We ran r2SCAN on AlCCrV (P6_3mc, hexagonal) and found that its volume is 11.7 Å³ per atom.
When BaAg4Ge (Cmcm) is calculated with r2SCAN, the volume is 23.9 Å³ per atom.
When Ti8Bi (I4/mmm) is calculated with r2SCAN, the volume is 18.0 Å³ per atom.
We ran r2SCAN on La2MgHf (P4/mmm) and found that its volume is 29.7 Å³ per atom.
Measurements on InBF4 (Pnma) find a volume of 16.09 Å³/atom (diffraction). When indium(I) tetrafluoroborate (Pmn2_1, orthorhombic) is calculated with r2SCAN, the volume is 16.9 Å³ per atom.
When Na2PbCeSe4 (P2/m) is calculated with r²SCAN+rVV10, the volume is 26.9 Å³ per atom.
We ran r2SCAN on AgAu2 (I4/mmm, tetragonal) and found that its volume is 17.4 Å³ per atom.
When Al3C3Nb2Ti4 (C2/c, monoclinic) is calculated with r2SCAN, the volume is 14.0 Å³ per atom.
In experiments on CCsN5O2 (C2/c), the volume is 15.26 Å³/atom (100 K, diffraction). When CCsN5O2 (C2/c, monoclinic) is calculated with r2SCAN, the volume is 15.7 Å³ per atom.
When Ag4Br2Cl2F (C2/m, monoclinic) is calculated with r²SCAN+rVV10, the volume is 21.5 Å³ per atom.
We ran r2SCAN on ordered Hf0.5Zr0.5RhCuIn (P-4m2, tetragonal) and found that its volume is 16.6 Å³ per atom.
We ran r2SCAN on LaAgSn (P63/mmc) and found that its volume is 27.2 Å³ per atom.
When SrLaPSe (R3m) is calculated with r²SCAN+rVV10, the volume is 29.2 Å³ per atom.
When CaNbO2N (P21/c) is calculated with r2SCAN, the volume is 12.2 Å³ per atom.
We ran r2SCAN on B6Cr2Nd (Immm, orthorhombic) and found that its volume is 9.5 Å³ per atom.
We ran r2SCAN on AgNi3Sb8 (R-3, rhombohedral) and found that its volume is 21.7 Å³ per atom.